## Al4Ir2Mn, thin (0001)-oriented layer, about 13 Å thick (on the ordered crystal's own axes), with Ga for the outermost Al
HSE03 results
net magnetic moment μ: 0.48 μB per atom

## Al2Sc6O(111) slab (Fm-3m, cubic), 20.2 Å film
DFT (LDA) results
remark: doubtful: it includes the strain energy of another functional's geometry
E_surf: 1.56 J m-2

## monoclinic niobium(IV) telluride (C2/m, monoclinic)
DFT (r2SCAN) results
unit cell dimension a: 15.10 angstrom
b-axis length: 3.694 angstrom
c-axis length: 9.638 angstrom
measured: a = 19.436, b = 3.645, c = 9.327 Å (single crystal, 295 K, single-crystal XRD, on the paper's own axes)

## NbS (niobium(II) sulfide) (P3m1, trigonal), silver-on-niobium substitution (Ag_Nb), 1 in 18
DFT (PBEsol) results
electronic density of states near the Fermi level (within about 0.4 eV): 0.545 states/eV per atom

## Rb2TeO2F4, thin (110)-oriented layer, about 10 Å thick ({10-10} on the underlying hexagonal axes)
HISS results
calculated energy band gap: 6.08 eV

## RuSr2LiO6 (Fm-3m, cubic)
DFT (PBEsol) results
electronic density of states near the Fermi level (within about 0.4 eV): 0.470 states/eV per atom

## Ga2Sc4O, thin (100)-oriented layer, about 8 Å thick (on the ordered crystal's own axes), with Al for the outermost Sc
hybrid DFT (HSE06) results
electronic density of states near the Fermi level (within about 0.2 eV): 0.498 states/eV per atom

## Al4Mo(100) slab (I4/m, tetragonal), 9.8 Å film
r²SCAN+SOC results
remark: doubtful: it includes the strain energy of another functional's geometry
E_surf: 1.95 J m-2

## Pb2GeBr6 (P-31m, trigonal), neutral argon interstitial (Ar_i), 27-atom cell
DFT (LDA) results
calculated width of the largest electronic gap close to EF: 1.975 eV
calculated ε(lowest unoccupied) − ε(highest occupied): 1.975 eV

## Sc2YN3 (Pmmn, orthorhombic)
DFT (r2SCAN) results
unit cell dimension a: 3.265 angstrom
b-axis length: 4.663 angstrom
c-axis length: 9.844 angstrom
mass density: 4.894 g/cm3
mean distance to the closest neighbouring atom: 2.276 angstrom
smallest interatomic separation: 2.251 angstrom

## gamma-trititanium pentaoxide, silicon-on-oxygen substitution (Si_O) (site 1 of 3), 1 in 20
HSEsol results
electronic density of states near the Fermi level (within about 0.4 eV): 0.279 states/eV per atom

## AlRhHf(010) slab (Pnma, orthorhombic), 8.5 Å film
hybrid DFT (HSE06) results
calculated energy band gap: 0.00 eV

## HgGeSe(100) slab (P2_1/m, monoclinic), 11.8 Å film
DFT (r2SCAN) results
remark: doubtful: this method may have relaxed the cell to another structure than the given one
conduction band minimum below the vacuum level: 4.17 eV

## AuPd4Ca5 (P4/mmm, tetragonal)
DFT (PBEsol) results
electronic density of states near the Fermi level (within about 0.4 eV): 0.373 states/eV per atom

## Co2Mg2Ge (P4/mbm, tetragonal), indium-on-germanium substitution (In_Ge), 25% In
HSEsol results
remark: doubtful: this method may have relaxed the cell to another structure than the given one
electronic density of states near the Fermi level (within about 0.4 eV): 0.271 states/eV per atom
degree of spin polarisation around EF: -10.55 %
total magnetic moment per cell: 13.17 μB
largest atomic spin magnetic moment: 1.794 μB

## ScLaB2O6 (R-3, rhombohedral), strontium-on-lanthanum substitution (Sr_La), 1 in 4
hybrid DFT (HSE06) results
remark: doubtful: it includes the strain energy of another functional's geometry
substitutional energy: 4.88 eV

## SnGeSi2O8 (P-4, tetragonal), neutral vacancy on the oxygen sublattice (V_O) (next to 1 Si), 24-atom cell
hybrid DFT (HSE06) results
calculated width of the largest electronic gap close to EF: 5.211 eV
calculated ε(lowest unoccupied) − ε(highest occupied): 5.211 eV

## NiSn6Bi (C2/m), (110) surface, 10.3 Å film
HISS results
remark: doubtful: it includes the strain energy of another functional's geometry
E_surf: 0.55 J m-2

## Al4NiPtCo2 (R-3m, rhombohedral), neutral aluminum on the platinum site (Al_Pt), 32-atom cell
DFT (r2SCAN) results
mean outward relaxation of the nearest neighbours around the defect: -0.003 angstrom
maximum atomic displacement in the host lattice: 0.048 angstrom

## Pt5W (R32, rhombohedral), neutral vacancy on the tungsten sublattice (V_W), 24-atom cell, W-rich
PET-OMat-S (machine-learned potential) results
E_f: 1.78 eV

## Pu2Zn3Ga (R-3m)
PET-OMat-S (machine-learned potential) results
volume: 19.2 Å³ per atom

## InZn4Ag3La2 (P-4m2, tetragonal), neutral indium on the silver site (In_Ag) (5-fold site), 30-atom cell, from the pure elements
r²SCAN+SOC results
E_f: -0.50 eV

## NiLaBN(100) slab (P4/nmm, tetragonal), 3.7 Å film
DFT (PBEsol) results
E_surf: 1.65 J m-2

## Co2NiCu (I-4m2), (100) surface, 5.3 Å film
hybrid DFT (HSE06) results
remark: doubtful
degree of spin polarisation around EF: 33.35 %